{"compound": "ordered In0.25Ga0.75Te", "space_group": "No. 156", "system": "biaxially strained by +3% in the (0001) plane", "method": "MACE-MPA-0+D3(BJ) (machine-learned potential)", "energy relative to the unstrained structure [meV per atom]": 13.23, "average in-plane stress (tensile positive) [GPa]": 2.178}
{"compound": "W2NbS6", "system": "two-dimensional crystal, +2% in-plane biaxial strain", "method": "GFN1-xTB (tight binding)", "density of electronic states g(E) within roughly 0.2 eV on either side of the Fermi level [states/eV per atom]": 0.620, "energy relative to the unstrained structure [meV per atom]": 7.833, "average in-plane stress σ_2D (+ tensile, − compressive) [N/m]": 2.029}
{"compound": "NaBiSSe", "space_group": "I41md", "method": "PET-OMAD-S+D3(BJ) (machine-learned potential)", "average volume per atom [Å^3/atom]": 23}
{"compound": "LiAgO", "space_group": "No. 47", "system": "at 2.5 GPa", "method": "GGA-PBEsol", "ρ [g cm⁻³]": 6.373, "average nearest-neighbor distance [Å]": 2.042, "average Li-site bond length (2 nearest neighbors) [Å]": 2.034}
{"compound": "HgSiN2", "space_group": "P3m1", "system": "-2.4% biaxial strain in the (11-20) plane", "method": "MACE-MPA-0 (machine-learned potential)", "average volume per atom [Å^3/atom]": 12}
{"compound": "MgZnTe2", "space_group": "P-4m2", "system": "+2% biaxial strain in the (001) plane", "method": "GGA-PBEsol", "static dielectric constant κ": 10}
{"compound": "SnPbO2", "system": "two-dimensional crystal", "method": "MS2", "average electron effective mass [m₀]": 0.51}
{"compound": "β-CsCl", "system": "uniaxially strained by +0.5% along [111]", "method": "GW (G0W0 from PBE)", "theoretical band gap [eV]": 7.6, "experiment": "unstrained CsCl (CsCl type, Pm-3m): band gap = 8.3 eV (mostly low-temperature values)"}
{"compound": "CuAuAs", "space_group": "No. 129", "method": "GGA-PBE", "average volume per atom [Å^3/atom]": 18}
{"compound": "TiSiO4", "space_group": "No. 216", "method": "PBEsol+U", "Poisson's ratio ν_H in the Hill approximation": 0.397, "polycrystalline longitudinal elastic wave velocity v_l [km/s]": 8.945, "polycrystalline transverse sound velocity [km/s]": 3.701, "θ_D^el [K]": 454.1}
{"compound": "InCd", "space_group": "No. 166", "method": "rev-vdW-DF2", "heat of formation [eV per atom]": 0.0}
{"compound": "orthorhombic MgSiN2", "method": "HSE06@PBE", "theoretical E_g^dir [eV]": 5.950, "experiment": "MgSiN2 (Pna21): smallest direct gap = 6.35 eV (film, optical transmittance)"}
{"compound": "Ga2NAs", "space_group": "No. 156", "system": "biaxially strained by +1.2% in the (0001) plane", "method": "MACE-MPA-0+D3(BJ) (machine-learned potential)", "energy relative to the unstrained structure [meV per atom]": 1.958, "average in-plane stress (tensile positive) [GPa]": 1.562}
{"compound": "Hf4SSe7", "space_group": "P3m1", "system": "+2% biaxial strain in the (0001) plane", "method": "rev-vdW-DF2", "perpendicular strain ε_⊥ along the (0001) normal [%]": -0.857}
{"compound": "GaSe", "system": "two-dimensional crystal", "method": "HSE", "ionization potential (IP) [eV]": 6.0}
{"compound": "Ni3Ag2CuSn2", "space_group": "Pm", "system": "+1.5% biaxial strain in the (010) plane", "method": "r²SCAN", "density of electronic states g(E) within roughly 0.2 eV on either side of the Fermi level [states/eV per atom]": 0.467, "energy relative to the unstrained structure [meV per atom]": 3.439, "average in-plane stress (tensile positive) [GPa]": 2.547}
{"compound": "PtNi4", "space_group": "R-3m", "method": "PET-OMat-S (machine-learned potential)", "remark": "without LO-TO splitting", "ω_max(Γ) [cm-1]": 283}
{"compound": "AsSbSeTe2", "system": "two-dimensional crystal", "method": "GGA-PBEsol", "remark": "without LO-TO splitting", "ω_max(Γ) [cm-1]": 209}
{"compound": "AgY2O4", "space_group": "No. 139", "system": "at 8 GPa", "method": "GGA-PBEsol", "remark": "doubtful", "density of electronic states g(E) within roughly 0.2 eV on either side of the Fermi level [states/eV per atom]": 0.072}
{"compound": "Sn2CdAu", "space_group": "No. 187", "system": "ordering with P-6m2 symmetry, 75% of pairs unlike", "method": "PET-OMAD-S (machine-learned potential)", "average volume per atom [Å^3/atom]": 24}
{"compound": "FeMn2O3", "space_group": "No. 10", "system": "-2.25% (001) biaxial strain, out-of-plane dimension fixed", "method": "GGA-PBE", "average nearest-neighbor distance [Å]": 2.145, "minimum distance from Mn to its nearest neighbors [Å]": 2.120, "longest Mn–neighbour distance in the first coordination sphere [Å]": 2.178}
{"compound": "ordered W0.5Mo0.5Se2", "system": "two-dimensional crystal, uniaxial ΔL/L_0 = +1.5% along the in-plane direction orthogonal to a shortest lattice vector", "method": "GGA-PBE", "a-axis lattice constant [Å]": 3.309, "unit cell dimension b [Å]": 5.836, "average nearest-neighbor distance [Å]": 2.544, "thickness between the outermost atoms [Å]": 3.335, "minimum distance from W to its nearest neighbors [Å]": 2.546, "longest W–neighbour distance in the first coordination sphere [Å]": 2.552}
{"compound": "Ga2YLaO6", "space_group": "No. 155", "system": "at 15 GPa", "method": "PET-OMAD-S (machine-learned potential)", "average volume per atom [Å^3/atom]": 11}
{"compound": "ZnO", "space_group": "No. 123", "system": "biaxially strained by -2.4% in the (001) plane", "method": "LDA", "energy relative to the unstrained structure [meV per atom]": 33.37}
{"compound": "RuTiLa2O6", "space_group": "No. 123", "method": "GGA-PBE", "heat of formation [eV per atom]": -2.6}
{"compound": "Cr2SbTe", "space_group": "No. 187", "system": "biaxially strained by +1.2% in the (0001) plane", "method": "SevenNet-0 (machine-learned potential)", "energy relative to the unstrained structure [meV per atom]": 1.373, "average in-plane stress (tensile positive) [GPa]": 0.849}
{"compound": "β-Cr2N", "space_group": "No. 162", "method": "GGA-PBEsol", "ρ [g cm⁻³]": 6.990, "average nearest-neighbor distance [Å]": 1.901, "a-axis lattice constant [Å]": 4.717, "c-axis lattice parameter [Å]": 4.363, "average Cr-site bond length (3 nearest neighbors) [Å]": 1.912, "experiment": "density = 6.51 g/cm³ (X-ray density), a = 4.76, c = 4.438 Å (hexagonal)"}
{"compound": "Zn2CdMgS4", "space_group": "No. 156", "system": "biaxially strained by -1.5% in the (0001) plane", "method": "WC", "theoretical E_g^dir [eV]": 1.681}
{"compound": "AlAgNF", "space_group": "No. 156", "method": "LDA", "density of electronic states g(E) within roughly 0.2 eV on either side of the Fermi level [states/eV per atom]": 0.467, "average electron speed at the Fermi level [10⁵ m/s]": 3.214}
{"compound": "rhombohedral BaTiO3", "space_group": "R3m", "system": "-1.5% uniaxial strain along [0001]", "method": "GGA-PBEsol", "⟨ε_⊥⟩ [%]": 0.207}
{"compound": "CrOBr", "system": "two-dimensional crystal, -1.5% in-plane biaxial strain", "method": "GGA-PBEsol", "m_h* (harmonic average over directions) [m₀]": 0.525, "maximum atom-resolved spin moment [Bohr magnetons]": 2.362, "energy relative to the unstrained structure [meV per atom]": 5.373, "average in-plane stress σ_2D (+ tensile, − compressive) [N/m]": -2.850}
{"compound": "antiperovskite SnCo3C", "system": "biaxially strained by -2.4% in the (001) plane", "method": "GGA-PBEsol", "net magnetization [Bohr magnetons per atom]": 0.2}